We ran r2SCAN+D3(BJ) on PdNb₂S₃Se₃ (No. 8) and found that its unit-cell edge length a is 12.23 Å, its lattice constant b is 3.314 Å, its lattice constant c is 10.22 Å, its crystallographic density Dx is 5.600 g/cm3, its nearest-neighbor distance averaged over all atoms is 2.442 Å and its conventional-cell β is 116.5 deg.

When Rb at the Ba position (Rb_{Ba}) (site 1 of 2) in 9R-barium ruthenium trioxide (16.7% Rb substitution) is calculated with r2SCAN meta-GGA, the unit-cell edge length a is 5.749 Å, the lattice constant c is 21.65 Å, the average of the 12 shortest interatomic distances from the doping site is 2.939 Å and the relative change in volume per atom is 0.395 %.

When Zn₈In₈PO₁₉ (No. 160) is calculated with r2SCAN meta-GGA, the unit-cell edge length a is 6.912 Å and the lattice constant c is 34.76 Å.

As measured, RbCuC2 (P4/mmm) has a = 4.461, c = 4.918 Å (diffraction). We ran HSE06 hybrid DFT on the rubidium copper carbide RbCuC₂ (No. 123) and found that its unit-cell edge length a is 4.567 Å, its lattice constant c is 4.960 Å, its crystallographic density Dx is 2.777 g/cm3, its nearest-neighbor distance averaged over all atoms is 1.908 Å and its shortest nearest-neighbor distance is 1.242 Å.

We ran r2SCAN meta-GGA on In₃GaP₂As₂ (No. 115) and found that its unit-cell edge length a is 4.160 Å and its lattice constant c is 23.69 Å.

We ran r2SCAN meta-GGA on intermetallic VPd₃ (No. 194) and found that its unit-cell edge length a is 5.473 Å and its lattice constant c is 4.458 Å.

When BiBO3 (P21/c) is measured, a = 6.585, b = 5.027, c = 8.349 Å (experimental cell quoted from Z. Naturforsch. B 59, on the paper's own axes). We ran HSE06 hybrid DFT on BiBO₃ (bismuth orthoborate) (No. 14) and found that its unit-cell edge length a is 6.623 Å, its lattice constant b is 5.068 Å, its lattice constant c is 8.430 Å, its crystallographic density Dx is 6.640 g/cm3, its nearest-neighbor distance averaged over all atoms is 1.531 Å and its conventional-cell β is 108.8 deg.

When Ge at the Al position (Ge_{Al}) in intermetallic UFe₈Al₄ (No. 12) (1 in every 8 substituted) is calculated with DFT (PBEsol) (remark: doubtful), the unit-cell edge length a is 9.616 Å, the lattice constant b is 8.366 Å, the lattice constant c is 4.727 Å, the average of the 14 shortest interatomic distances from the doping site is 2.723 Å and the relative change in volume per atom is 0.510 %.

We ran r2SCAN meta-GGA on Li at the Mg position (Li_{Mg}) in MgSO₄ (anhydrous magnesium sulfate) (No. 31) (1 in every 4 substituted) and found that its unit-cell edge length a is 5.934 Å, its lattice constant b is 4.688 Å, its lattice constant c is 4.655 Å, its average of the 6 shortest interatomic distances from the doping site is 2.173 Å and its relative change in volume per atom is 0.841 %.

When Ba at the Sr position (Ba_{Sr}) (15-fold site) in intermetallic Sr₃Ir₂Ga₄ (No. 12) (1 in every 12 substituted) is calculated with r2SCAN meta-GGA, the unit-cell edge length a is 11.65 Å, the lattice constant b is 4.425 Å, the lattice constant c is 8.762 Å, the average of the 15 shortest interatomic distances from the doping site is 3.493 Å and the relative change in volume per atom is 1.189 %.

We ran r2SCAN meta-GGA on Ag at the Ti position (Ag_{Ti}) in orthorhombic barium metatitanate (1 in every 8 substituted) and found that its unit-cell edge length a is 3.980 Å, its lattice constant b is 5.730 Å, its lattice constant c is 5.750 Å, its average of the 6 shortest interatomic distances from the doping site is 2.106 Å and its relative change in volume per atom is 0.700 %.

We ran r2SCAN meta-GGA on the scandium indium sulfide Sc₂InS₄ (No. 141) and found that its unit-cell edge length a is 7.647 Å and its lattice constant c is 10.81 Å.

When Ga at the Pt position (Ga_{Pt}) in L12 CrPt₃ (No. 221) (1 in every 24 substituted) is calculated with r2SCAN meta-GGA, the unit-cell edge length a is 3.893 Å, the average of the 12 shortest interatomic distances from the doping site is 2.731 Å and the relative change in volume per atom is -0.051 %.

When Ni at the Co position (Ni_{Co}) in intermetallic V₆RuCo (No. 200) (1 in every 4 substituted) is calculated with r2SCAN meta-GGA, the unit-cell edge length a is 4.687 Å, the average of the 12 shortest interatomic distances from the doping site is 2.629 Å and the relative change in volume per atom is 0.175 %.

We ran DFT (PBEsol) on Co at the Fe position (Co_{Fe}) (site 4 of 5) in intermetallic Fe₇Pt₃Ni₂ (No. 10) (1 in every 14 substituted) and found that its unit-cell edge length a is 5.144 Å, its lattice constant b is 3.675 Å, its lattice constant c is 8.178 Å, its average of the 12 shortest interatomic distances from the doping site is 2.568 Å and its relative change in volume per atom is -0.143 %.

We ran DFT (PBEsol) on the silver copper thallium chloride AgCuTl₂Cl₆ (No. 139) and found that its unit-cell edge length a is 6.869 Å and its lattice constant c is 9.773 Å.

When Zr substituting for Ti (site 2 of 3) in ScTi5Co6 (C2/m) (1 in 10) is calculated with r2SCAN meta-GGA, the unit-cell edge length a is 7.436 Å, the lattice constant b is 12.87 Å, the lattice constant c is 4.290 Å, the average of the 8 shortest interatomic distances from the doping site is 2.666 Å and the relative change in volume per atom is 2.032 %.

Experiment gives Y (P63/mmc) a = 3.648, c = 5.732 Å (α, 298 K) and a density of 4.5 g/cm³ (α, 300 K). We ran DFT (PBEsol) on hcp yttrium and found that its unit-cell edge length a is 3.598 Å, its lattice constant c is 5.594 Å, its crystallographic density Dx is 4.707 g/cm3, its nearest-neighbor distance averaged over all atoms is 3.484 Å and its mean bond length at the Y site for 12-fold coordination is 3.541 Å.

We ran DFT (PBEsol) on intermetallic LaInAl (No. 187) and found that its unit-cell edge length a is 4.761 Å, its lattice constant c is 3.855 Å, its crystallographic density Dx is 6.159 g/cm3, its nearest-neighbor distance averaged over all atoms is 2.952 Å and its shortest nearest-neighbor distance is 2.749 Å.

We ran r2SCAN meta-GGA on intermetallic PdCu₆ (No. 123) and found that its unit-cell edge length a is 3.683 Å, its lattice constant c is 6.698 Å, its crystallographic density Dx is 8.913 g/cm3, its nearest-neighbor distance averaged over all atoms is 2.450 Å and its mean bond length at the Cu site for 8-fold coordination is 2.526 Å.

When the cesium tin antimonide Cs₂SnSb₂ (No. 15) is calculated with HSE06 hybrid DFT, the unit-cell edge length a is 11.11 Å, the lattice constant b is 15.64 Å and the lattice constant c is 7.534 Å.

When an ultrathin sheet of CuGeO₃ (copper metagermanate) is calculated with r2SCAN meta-GGA, the unit-cell edge length a is 2.929 Å, the lattice constant b is 11.08 Å and the vertical distance between the top and bottom atoms is 6.267 Å.

When La2RhPdGe4 (Pm) is calculated with r2SCAN meta-GGA, the unit-cell edge length a is 4.395 Å, the lattice constant b is 4.395 Å and the lattice constant c is 8.927 Å.

When O at the N position (O_{N}) (site 3 of 8) in hafnium zirconium tantalum nitride Hf₃Zr₄TaN₈ (No. 156) (12.5% O substitution) is calculated with r2SCAN meta-GGA, the unit-cell edge length a is 3.127 Å, the lattice constant c is 22.06 Å, the average of the 6 shortest interatomic distances from the doping site is 2.316 Å and the relative change in volume per atom is 0.207 %.